DFT results

Ca2CdSb2 in Pnma; r2SCAN+rVV10; volume: 29.3 Å³/atom; vs measured: volume = 29.25 Å³/atom (120 K, diffraction)
Mg2Rh3Al in Cmmm; r2SCAN; density: 7.52 g/cm³; energy above competing phases: 2 meV/atom; cohesive energy: 4.64 eV/atom; states at Fermi level: 0.35 per eV per atom
Sc3InS6 in I41/amd; HSE06; calculated band gap: 1.83 eV
MgCd2O3 in Cmc21; HSE06; calculated least direct gap: 2.28 eV; calculated band gap with spin-orbit coupling: 2.27 eV
MoRu3 in P-6m2, dilute solid solution of indium; r2SCAN; heat of solution of In: 0.47 eV; heat of solution of In at saturation: 0.78 eV; change of volume by one atom of In: 5.7 Å³
Ti3P-type Ta3Ge, point defect B_i; r2SCAN; binding energy of one added B atom: -0.02 eV; volume that one added B atom takes up: 7.3 Å³; change of the cell's net moment with one B atom added: 0.00 μB
Yb3B5O12 in Pmna; r2SCAN; density: 6.97 g/cm³; energy above competing phases: 0 meV/atom; cohesive energy: 6.55 eV/atom
In4Sb3As in P-43m, point defect Zn_In; a hydrogen-like model (on r2SCAN+rVV10's band mass) (remark: a hydrogen-like estimate); defect's acceptor level, above the valence-band top: 0.02 eV; defect's deepest level, from the nearer band edge: 0.02 eV
Pb16Tm7ScSb8O48 in C2; r2SCANh; volume: 13.9 Å³/atom
Si31O60(AsO4) in C2; r2SCAN; density: 2.37 g/cm³; energy above competing phases: 25 meV/atom; cohesive energy: 6.37 eV/atom
BaPtBi in Pnma, (211) surface plane; r2SCAN+rVV10; surface energy: 0.66 J/m2
Sr2ZnP2 in Ibam; r2SCAN; net moment: 0.00 μB/atom